Within HSE06, BBa12Ca7Mo8O48Sr4 in P1 (remark: the magnetic order is undecided) is found to have a highest magnetic moment on any atom of 0.47 μ_B. IMnPd15Se31 in P1 was studied in r²SCAN+rVV10 (remark: the magnetic order is undecided), where its highest magnetic moment on any atom equals 3.89 μ_B, its saturation magnetisation μ_0M_s equals 0.05 T, its absolute spin polarisation at the Fermi level equals 64 % and its energy change from FM to the most stable non-FM ordering equals 4 meV per magnetic atom. Within r2SCAN, Ba4Ir4KO24Sr3Ta4 in P-43m (remark: the magnetic order is undecided) is found to have a highest magnetic moment on any atom of 0.11 μ_B, a saturation magnetisation μ_0M_s of 0.02 T, an absolute spin polarisation at the Fermi level of 53 % and an energy change from FM to the most stable non-FM ordering of 2 meV per magnetic atom. CaCo2O12Si3Y2 in I4_1/acd was studied in r²SCANh, where its highest magnetic moment on any atom equals 2.62 μ_B, its saturation magnetisation μ_0M_s equals 0.00 T and its energy change from FM to the most stable non-FM ordering equals -1 meV per magnetic atom. CsIn11Ni9Rb in R3m was studied in r²SCAN+rVV10 (remark: the magnetic order is undecided), where its highest magnetic moment on any atom equals 0.18 μ_B, its saturation magnetisation μ_0M_s equals 0.02 T, its absolute spin polarisation at the Fermi level equals 2 % and its energy change from FM to the most stable non-FM ordering equals 0.0 meV per magnetic atom. Ag2CaEu2 in R-3 was studied in BEEF-vdW, where its highest magnetic moment on any atom equals 6.97 μ_B, its saturation magnetisation μ_0M_s equals 1.08 T, its absolute spin polarisation at the Fermi level equals 37 % and its energy change from FM to the most stable non-FM ordering equals 6 meV per magnetic atom. C8LaTa8 in Cmmm was studied in r2SCAN (remark: the magnetic order is undecided), where its highest magnetic moment on any atom equals 0.10 μ_B, its saturation magnetisation μ_0M_s equals 0.04 T and its absolute spin polarisation at the Fermi level equals 4 %. Within r2SCAN, B2Fe2Ga in Pmmn is found to have a highest magnetic moment on any atom of 1.92 μ_B, a saturation magnetisation μ_0M_s of 0.86 T, an absolute spin polarisation at the Fermi level of 40 % and an energy change from FM to the most stable non-FM ordering of 13 meV per magnetic atom. Within r2SCAN, MnNdO6Ti2 in P4_2/nmc (remark: 4f moments left out; the magnetic order is undecided) is found to have a highest magnetic moment on any atom of 4.11 μ_B, a saturation magnetisation μ_0M_s of 0.10 T, an absolute spin polarisation at the Fermi level of 94 % and an energy change from FM to the most stable non-FM ordering of -5 meV per magnetic atom. Within r2SCAN, AlLa2Mn2Na2O10 in I4/mmm (remark: the magnetic order is undecided) is found to have a highest magnetic moment on any atom of 2.25 μ_B, a saturation magnetisation μ_0M_s of 0.36 T, an absolute spin polarisation at the Fermi level of 31 % and an energy change from FM to the most stable non-FM ordering of 0.0 meV per magnetic atom. Within r2SCAN, Na13Nb4O17 in P-1 (remark: the magnetic order is undecided) is found to have a highest magnetic moment on any atom of 0.84 μ_B, a saturation magnetisation μ_0M_s of 0.03 T and an energy change from FM to the most stable non-FM ordering of 0.0 meV per magnetic atom. FeSiZr in Pnma was studied in r2SCAN, where its highest magnetic moment on any atom equals 2.35 μ_B, its saturation magnetisation μ_0M_s equals 0.51 T, its absolute spin polarisation at the Fermi level equals 44 % and its energy change from FM to the most stable non-FM ordering equals 26 meV per magnetic atom. Co5CuKLi8O20Si5 in Cc was studied in r²SCAN+U, where its highest magnetic moment on any atom equals 2.52 μ_B, its saturation magnetisation μ_0M_s equals 0.00 T and its energy change from FM to the most stable non-FM ordering equals -4 meV per magnetic atom. Pd33Se4 in R3 was studied in r²SCAN+rVV10 (remark: the magnetic order is undecided), where its highest magnetic moment on any atom equals 0.20 μ_B, its saturation magnetisation μ_0M_s equals 0.07 T, its absolute spin polarisation at the Fermi level equals 22 % and its energy change from FM to the most stable non-FM ordering equals 1 meV per magnetic atom. Within r2SCAN, Eu2Pd6Si in R-3m (remark: the magnetic order is undecided) is found to have a highest magnetic moment on any atom of 6.66 μ_B, a saturation magnetisation μ_0M_s of 0.97 T, an absolute spin polarisation at the Fermi level of 79 % and an energy change from FM to the most stable non-FM ordering of 0.0 meV per magnetic atom. AlCW2 in P6_3/mmc was studied in r2SCAN (remark: the magnetic order is undecided), where its highest magnetic moment on any atom equals 0.10 μ_B, its saturation magnetisation μ_0M_s equals 0.13 T and its absolute spin polarisation at the Fermi level equals 22 %. Within r²SCAN+rVV10, Ca5Rb2Sr2 in P-3m1 is found to have a highest magnetic moment on any atom of 0.07 μ_B, a saturation magnetisation μ_0M_s of 0.00 T, an absolute spin polarisation at the Fermi level of 0.00 % and an energy change from FM to the most stable non-FM ordering of -8 meV per magnetic atom. BaFe2N4Sr2 in Pnnm was studied in r2SCAN, where its highest magnetic moment on any atom equals 1.74 μ_B, its saturation magnetisation μ_0M_s equals 0.00 T and its energy change from FM to the most stable non-FM ordering equals -292.9 meV per magnetic atom. V7Te10 in P-1 was studied in r²SCAN+rVV10, where its highest magnetic moment on any atom equals 2.17 μ_B, its saturation magnetisation μ_0M_s equals 0.42 T, its absolute spin polarisation at the Fermi level equals 92 % and its energy change from FM to the most stable non-FM ordering equals 13 meV per magnetic atom. Within r2SCAN, Hg8Mo7O32V in P2 (remark: the magnetic order is undecided) is found to have a highest magnetic moment on any atom of 0.41 μ_B, a saturation magnetisation μ_0M_s of 0.02 T and an energy change from FM to the most stable non-FM ordering of 0.0 meV per magnetic atom. Within r²SCAN+U, ordered FeSn0.0625Si0.9375O3 in P1 is found to have a highest magnetic moment on any atom of 3.50 μ_B, a saturation magnetisation μ_0M_s of 0.00 T and an energy change from FM to the most stable non-FM ordering of -2 meV per magnetic atom. Within r2SCAN, Ca3N4 in P-1 is found to have a highest magnetic moment on any atom of 0.26 μ_B, a saturation magnetisation μ_0M_s of 0.00 T and an energy change from FM to the most stable non-FM ordering of -28 meV per magnetic atom. CuF6K3 in P2_1/c was studied in r2SCAN (remark: the magnetic order is undecided), where its highest magnetic moment on any atom equals 1.22 μ_B, its saturation magnetisation μ_0M_s equals 0.00 T and its energy change from FM to the most stable non-FM ordering equals 0.0 meV per magnetic atom. Within r2SCAN, Mn11NNiP23 in P1 is found to have a highest magnetic moment on any atom of 2.68 μ_B, a saturation magnetisation μ_0M_s of 0.00 T, an absolute spin polarisation at the Fermi level of 0.00 % and an energy change from FM to the most stable non-FM ordering of -48.5 meV per magnetic atom. Within r²SCAN+rVV10, Rb2Se3V in C2/m is found to have a highest magnetic moment on any atom of 0.49 μ_B, a saturation magnetisation μ_0M_s of 0.00 T and an energy change from FM to the most stable non-FM ordering of -91 meV per magnetic atom. Within r²SCAN+U+rVV10, Bi3FeO7 in P2_1 is found to have a highest magnetic moment on any atom of 3.90 μ_B, a saturation magnetisation μ_0M_s of 0.00 T and an energy change from FM to the most stable non-FM ordering of -37 meV per magnetic atom. O48SbW12Y11 in Cm was studied in r²SCAN+U, where its highest magnetic moment on any atom equals 0.88 μ_B and its energy change from FM to the most stable non-FM ordering equals 1 meV per magnetic atom. Ba2Gd3Bi3TeO13 in C2/m was studied in r2SCAN (remark: the magnetic order is undecided), where its highest magnetic moment on any atom equals 6.88 μ_B, its saturation magnetisation μ_0M_s equals 0.00 T and its energy change from FM to the most stable non-FM ordering equals -2 meV per magnetic atom. Li7O18Ru6 in C2/m was studied in r2SCAN, where its highest magnetic moment on any atom equals 1.44 μ_B, its saturation magnetisation μ_0M_s equals 0.00 T and its energy change from FM to the most stable non-FM ordering equals -109 meV per magnetic atom. triclinic CuO4W was studied in HSE06, where its highest magnetic moment on any atom equals 0.77 μ_B, its saturation magnetisation μ_0M_s equals 0.00 T and its energy change from FM to the most stable non-FM ordering equals -6 meV per magnetic atom. When it is measured, the ordered moment is 0.67 μB (triclinic cuproscheelite, for Cu). Yb2Pd6Si in R-3m was studied in LDA (remark: the magnetic order is undecided), where its highest magnetic moment on any atom equals 0.24 μ_B, its saturation magnetisation μ_0M_s equals 0.04 T, its absolute spin polarisation at the Fermi level equals 79 % and its energy change from FM to the most stable non-FM ordering equals 0.0 meV per magnetic atom. Ca7BeNb8F48 in R3m was studied in r2SCAN (remark: the magnetic order is undecided), where its highest magnetic moment on any atom equals 0.53 μ_B, its saturation magnetisation μ_0M_s equals 0.08 T and its energy change from FM to the most stable non-FM ordering equals 0.0 meV per magnetic atom.